Simulation summary

rhombohedral S / B3LYP (remark: it relaxed far from the starting structure) / calculated minimum direct band gap 4.37 eV
Na2B8O13 (space group P21/c, #14) / PBE0 / atomic volume 10.9 Å3/atom; vs expt.: volume 10.60 Å³/atom (diffraction)
TlInP2Se6 (space group P-1, #2) / vdW-DF2 / atomic volume 30.6 Å3/atom; vs expt.: volume 26.06 Å³/atom (175 K, diffraction)
tetragonal CsPb2Br5 (space group I4/mcm) / HSE06, corrected for spin-orbit coupling / formation enthalpy -1.19 eV/atom
lead bismuth sulfide (Pb3Bi2S6) (space group Cmcm, #63) / vdW-DF3-opt2 / elastic constant C33 92.8 GPa / elastic constant C44 5.2 GPa / elastic constant C66 39.6 GPa
B2 CoAl (space group Pm-3m, #221) / r2SCAN (remark: in its own antiferromagnetic order) / net spin moment 0.00 Bohr magnetons per atom
Tb3Fe5O12 (space group Ia-3d) / r2SCAN+D4 / atomic volume 11.8 Å3/atom; vs expt.: volume 12.02 Å³/atom (diffraction)
Li2GeO3 (space group Cmc21, #36) / AM05 / elastic constant C33 122 GPa / elastic constant C44 52.1 GPa / elastic constant C66 35.2 GPa